Computed values

## orthorhombic dimagnesium silicate [Cmc2₁], at 10 GPa
PET-MAD-S 1.6 (machine-learned potential) results
mean atomic volume: 8.3 A^3/atom
measured: Mg2SiO4 (Pnma) at ambient pressure: volume = 10.37 Å³/atom (298 K, diffraction)

## orthorhombic AuCs₄Br₃ [Cmmm]
LDA results
mean atomic volume: 42.7 A^3/atom

## trigonal ordered Mg₀.₅Cd₀.₅S [P3m1]
BEEF-vdW results
mean atomic volume: 24.8 A^3/atom

## orthorhombic Ir₃CoBa₂As₄ [C222]
PET-OMat-S (machine-learned potential) results
mean atomic volume: 21.5 A^3/atom

## trigonal SnSrTeO₆ [P312]
PBE0-1/3 results
mean atomic volume: 14.4 A^3/atom

## monoclinic Hg₂Be₃Se₃Te₂ [Cm]
GGA-PBEsol results
mean atomic volume: 23.0 A^3/atom

## tetragonal La₂AsSe [P4/mmm]
r²SCAN+D3(BJ) results
mean atomic volume: 28.6 A^3/atom

## orthorhombic Au₄Pd₆LaSr [Immm]
WC results
mean atomic volume: 19.1 A^3/atom

## rhombohedral HgCaO₂ [R3̄m], +3% uniaxial strain along [11-20]
GGA-PBEsol results
mean atomic volume: 17.3 A^3/atom

## orthorhombic AlSc₂N₃ [Pmmn]
LDA results
mean atomic volume: 10.0 A^3/atom

## Sr2GaO4 [I4/mmm]
HSE12s results
mean atomic volume: 13.4 A^3/atom

## tetragonal Hf₃Ba₄O₁₀ [I4/mmm], at 4 GPa
r²SCAN+D3(BJ) results
mean atomic volume: 15.0 A^3/atom

## tetragonal aluminum orthotantalate [I4₁md]
HSE results
mean atomic volume: 10.3 A^3/atom
measured: AlTaO4 (C2/m): volume = 11.73 Å³/atom (diffraction)

## monoclinic AlMg₄Ir₄B [C2/m]
r²SCAN results
mean atomic volume: 15.7 A^3/atom

## CaAu4ZnIn [I-4m2]
SevenNet-l3i5 (machine-learned potential) results
mean atomic volume: 20.2 A^3/atom

## orthorhombic Ni₂TiSi₂ [Fmmm]
LDA results
mean atomic volume: 12.2 A^3/atom

## tetragonal PtNiMo₂Ti₈ [I4/mmm]
PET-OMat-S (machine-learned potential) results
mean atomic volume: 15.8 A^3/atom

## orthorhombic PdCo₄ [Immm]
PET-OMat-S (machine-learned potential) results
mean atomic volume: 11.9 A^3/atom

## NaHf2N3 [P-3m1], +0.5% biaxial strain in the (0001) plane
HSE results
mean atomic volume: 12.7 A^3/atom

## monoclinic ScGe₂SbS₅ [Cm]
GGA-PBEsol results
mean atomic volume: 21.6 A^3/atom

## tetragonal AlGaSc₂N₄ [P4/mmm], +2.4% biaxial strain in the (001) plane
HSE results
mean atomic volume: 10.6 A^3/atom

## Ta4Ti2C3 [P31m]
TM results
mean atomic volume: 13.4 A^3/atom

## K3Ag3As2 [R-3m]
r²SCAN results
mean atomic volume: 27.6 A^3/atom
measured: volume = 27.64 Å³/atom (diffraction)

## CuAlTe2 [R3m], +3% uniaxial strain along [1-100]
r²SCAN-L results
mean atomic volume: 28.0 A^3/atom

## orthorhombic GaAl₄P₃Se₃ [Pmm2]
MACE-MPA-0 (machine-learned potential) results
mean atomic volume: 22.9 A^3/atom

## rhombohedral ordered Sn₀.₄Ge₀.₂Si₀.₄ [R3̄m], +1.6% biaxial strain in the (0001) plane
HSE results
mean atomic volume: 26.8 A^3/atom

## Ag2HgSiS3Te [Cm]
HSE results
mean atomic volume: 24.6 A^3/atom

## monoclinic ordered Al₀.₂₅Ga₀.₇₅O [C2]
r²SCAN results
mean atomic volume: 13.2 A^3/atom

## monoclinic Cd₂PbSeTe₂ [Cm], -0.75% uniaxial strain along [010]
GGA-PBEsol results
mean atomic volume: 35.2 A^3/atom

## LaIn2Al2 [I4/mmm]
LDA results
mean atomic volume: 23.1 A^3/atom

## hexagonal niobium monoselenide [P6̄m2]
r²SCAN results
mean atomic volume: 17.8 A^3/atom

## tetragonal NiV [P4/mmm]
SOGGA11 results
mean atomic volume: 12.7 A^3/atom